Calculated properties

Formula; Space group; Theory; Remark; Result; experiment
Be₁₃Se₁₅; #8; HSE; -; theoretical minimum vertical gap between the valence and conduction bands 1.31 eV; -
GaN; P4/nmm; HSE; -; theoretical minimum vertical gap between the valence and conduction bands 2.35 eV; GaN (wurtzite, P63mc): band gap = 3.4 eV (at Γ)
CaWO₄; #88; r2SCANh; -; "theoretical minimum vertical gap between the valence and conduction bands 5.53 eV; mass per unit volume 6.16 g/cm³; signed distance to the hull of all other phases (positive above) -138 meV atom⁻¹"; density = 6 g/cm³ (scheelite, specific gravity)
CoSc2AsI2; P3m1; HSE; -; "theoretical minimum vertical gap between the valence and conduction bands 1.54 eV; theoretical E_g (with SOC) 1.23 eV"; -
Al₅As₃S₃; #7; HSE; -; theoretical minimum vertical gap between the valence and conduction bands 2.47 eV; -
SiPoO₄; #141; HSE; -; "theoretical minimum vertical gap between the valence and conduction bands 5.80 eV; theoretical E_g (with SOC) 4.08 eV"; -
orthorhombic CaHfO₃; -; HSE; -; "theoretical minimum vertical gap between the valence and conduction bands 6.15 eV; theoretical E_g (with SOC) 6.09 eV"; -
cubic perovskite KTaO₃; -; r2SCANh; -; "theoretical minimum vertical gap between the valence and conduction bands 4.07 eV; theoretical E_g (with SOC) 3.29 eV; mass per unit volume 7.06 g/cm³; signed distance to the hull of all other phases (positive above) -86 meV atom⁻¹"; smallest direct gap = 4.15 eV (295 K, spectroscopic ellipsometry), band gap = 3.5 eV (powder, diffuse reflectance), density = 7.012 g/cm³ (cubic perovskite)
NaWO₂N; #19; HSE06+D3; -; "theoretical minimum vertical gap between the valence and conduction bands 1.93 eV; theoretical E_g (with SOC) 1.86 eV; mass per unit volume 7.42 g/cm³; signed distance to the hull of all other phases (positive above) 96 meV atom⁻¹"; -
LiCuZnTe₂; #160; HSE; -; "theoretical minimum vertical gap between the valence and conduction bands 1.65 eV; theoretical E_g (with SOC) 1.42 eV; mass per unit volume 5.22 g/cm³; signed distance to the hull of all other phases (positive above) 59 meV atom⁻¹"; -
Ga3AlN4; Pm; r²SCAN; -; theoretical minimum vertical gap between the valence and conduction bands 2.89 eV; Ga3AlN4 (alloy, P63mc): band gap = 3.95 eV (film, 106 nm, 300 K, spectroscopic ellipsometry)
Cu4TiTe2S2; Fmm2; HSE; -; "theoretical minimum vertical gap between the valence and conduction bands 1.71 eV; mass per unit volume 5.46 g/cm³; signed distance to the hull of all other phases (positive above) 60 meV atom⁻¹"; -
ThP₂O₇; #29; HSE; -; "theoretical minimum vertical gap between the valence and conduction bands 7.24 eV; theoretical E_g (with SOC) 7.21 eV"; -
NaLaMgTeO₆; #4; GGA-PBEsol; -; theoretical minimum vertical gap between the valence and conduction bands 2.88 eV; -
Cd₂I₂BrCl; #36; HSE; -; "theoretical minimum vertical gap between the valence and conduction bands 3.14 eV; theoretical E_g (with SOC) 3.07 eV; mass per unit volume 3.91 g/cm³; signed distance to the hull of all other phases (positive above) 27 meV atom⁻¹"; -
AgCu₃I₄; #121; HSE; -; theoretical minimum vertical gap between the valence and conduction bands 2.52 eV; -
RbScF₄; #63; HSE; -; theoretical minimum vertical gap between the valence and conduction bands 8.69 eV; -
ordered Cd₀.₅Zn₀.₅Te; #115; HSEsol; -; "theoretical minimum vertical gap between the valence and conduction bands 1.75 eV; mass per unit volume 5.82 g/cm³; signed distance to the hull of all other phases (positive above) 11 meV atom⁻¹"; -
In2Si5N8; Pmn21; r²SCAN; -; theoretical minimum vertical gap between the valence and conduction bands 0.81 eV; -
pyrochlore Ca₂Sb₂O₇; -; HSEsol; -; "theoretical minimum vertical gap between the valence and conduction bands 1.75 eV; mass per unit volume 5.36 g/cm³; signed distance to the hull of all other phases (positive above) 29 meV atom⁻¹"; -
Na₂Si₄O₉; #37; HSE; -; theoretical minimum vertical gap between the valence and conduction bands 6.76 eV; -
Li₄Cd₂SnGeO₈; #6; HSEsol; -; "theoretical minimum vertical gap between the valence and conduction bands 3.72 eV; mass per unit volume 4.99 g/cm³; signed distance to the hull of all other phases (positive above) 47 meV atom⁻¹"; -
DyPaO₄; #166; HSE; 4f levels left out; theoretical minimum vertical gap between the valence and conduction bands 4.96 eV; -
LaMn₂SiN; #63; HSE; -; theoretical minimum vertical gap between the valence and conduction bands 0.14 eV; -